Simulation summary

Formula, Space group, Case, Functional, V/N [Å³ per atom], experiment
rock-salt BaSe, Fm-3m, -1% biaxial strain in the (001) plane, PBEsol, 34.7, unstrained BaSe (Fm-3m): volume = 35.94 Å³/atom (diffraction)